DFT results

When AlIr₂Ti [Fm3̄m, No. 225] is calculated with DFT-r2SCAN, the mean atomic volume is 14.3 A^3/atom.
We ran MACE-MPA-0 (machine-learned potential) on Ni₉W₂Cr [P3̄m1, No. 164] and found that its bulk modulus is 198 GPa.
We ran r²SCAN+D3(BJ) on LuGaTe3 [Cmc21] (on the lattice of ScGaTe3) and found that its calculated electronic band gap is 0.58 eV.
When ZnMg₅ [P6̄m2, No. 187] is calculated with optB86b-vdW, the heat of formation is 0.00 eV per atom.
We ran vdW-DF-C09 on indium metal (In) [R3̄m, No. 166] and found that its D(E) averaged from about 0.2 eV below to about 0.2 eV above EF is 0.523 states/eV per atom, its ħω_p (directional average) is 9.462 eV, its ħω_p,ab is 9.196 eV, its intraband plasma frequency ωp (E ∥ c) is 9.972 eV, its mean ρ0 × λ over crystal directions is 7.924 10⁻¹⁶ Ω m² and its in-plane ρ0 × λ (⊥ c) is 8.284 10⁻¹⁶ Ω m². In experiments on In (I4/mmm), the plasma energy is 10.9 eV (unrestricted Drude plus two-Lorentz fit).
We ran DFT-r2SCAN on SrCaGe2Se4 [P2/m] and found that its mean atomic volume is 25.7 A^3/atom.
When magnesium carbodiimide (MgCN₂) [R3̄m, No. 166] ((0001) plane strained biaxially by +1.5%) is calculated with SevenNet-0 (machine-learned potential), the E(ε) − E(0) is 1.985 meV atom⁻¹ and the average in-plane normal stress (+ tensile, − compressive) is 1.864 GPa.
We ran HISS on pyrite-type lead(IV) oxide and found that its calculated electronic band gap is 0.85 eV. When PbO2 (β, P42/mnm) is measured, the optical gap is 1.7 eV.